Computed values

* cubic Li7Sn in Pm-3, No. 200: r2SCAN formation enthalpy -0.17 eV/atom
* LiAc2BiO6 in P21/c: r2SCAN formation enthalpy -2.57 eV/atom
* monoclinic MgNi2Si2Ti in P21/m, No. 11: r2SCAN bulk modulus B0 149 GPa
* triclinic ordered As2Te0.5Se2.5 in P-1, No. 2: r2SCAN+rVV10 formation enthalpy -0.11 eV/atom
* tetragonal CrF4Rb2 in I4/mmm, No. 139: r2SCAN+U largest local moment 3.16 μB, net magnetization 0.00 T, E(lowest non-FM order) − E(FM) -3 meV per magnetic atom
* cubic nonacobalt octasulfide in Fm-3m, No. 225: PBE V/N 13.8 Å3/atom [measured: volume = 14.39 Å³/atom (diffraction)]
* Ag2SnTe3 in P-3m1: r2SCAN+rVV10 ρ_calc 7.56 g/cm^3, signed distance to the hull of all other phases (positive above) 40 meV/atom, cohesion energy 3.01 eV/atom, density of states at the Fermi level 0.61 per eV per atom
* HP-LaPtSn: r2SCAN net spin moment 0.00 μB/atom